DFT results

P5 Tl1 (Pmc21) by r²SCAN -> ΔEf -0.06 eV/atom
Fe1 Rh4 Si2 (R-3m) by PET-OMat-S (machine-learned potential) -> ΔEf -0.59 eV/atom
Bi1 K1 S1 Se1 (R3m) by PET-OMAD-S+D3(BJ) (machine-learned potential) -> ΔEf -0.88 eV/atom
Ge2 Sc7 Te2 (Imm2) by r²SCAN -> ΔEf -0.92 eV/atom
AgInTe2 (P21) by LDA (remark: doubtful: it includes the strain energy of another functional's geometry) -> ΔEf -0.06 eV/atom [experimental value: AgInTe2 (I-42d): formation enthalpy = -115.1 kJ/mol (powder, 298 K, solid-state EMF at 420-489 K)]
Mo4 Se10 Ta1 (P1), atomically thin sheet, 1 layer by rVV10 -> ΔEf -0.52 eV/atom
Bi3 Na3 S8 Zr1 (R-3m) by r²SCAN+rVV10 (remark: doubtful: it includes the strain energy of another functional's geometry) -> ΔEf -1.13 eV/atom
ordered Sn0.5Si0.25Ge0.25 (P63mc) by AM05 (remark: doubtful: it includes the strain energy of another functional's geometry) -> ΔEf 0.08 eV/atom
GdSbO4 (P2/c) by PBEsol -> ΔEf -2.40 eV/atom
CdMgZnS3 (Pm) by vdW-DF3-opt1 (remark: doubtful: it includes the strain energy of another functional's geometry) -> ΔEf -1.04 eV/atom
Cd2Si2As3P (C2) by PET-OMAD-S (machine-learned potential) -> ΔEf -0.12 eV/atom
C4 N1 Zr8 (R-3m) by BEEF-vdW (remark: doubtful: it includes the strain energy of another functional's geometry) -> ΔEf -0.91 eV/atom
Mg4NbPd5 (P4/mmm) by r²SCAN -> ΔEf -0.62 eV/atom
Rh5Ge2Si (Pbam) by PBEsol -> ΔEf -0.62 eV/atom
Cu2 Mo1 O7 W1 (P-1) by r²SCAN+rVV10 (remark: doubtful: it includes the strain energy of another functional's geometry) -> ΔEf -1.72 eV/atom
Mo1 Nb3 Ta1 (P-1) by PBEsol -> ΔEf -0.06 eV/atom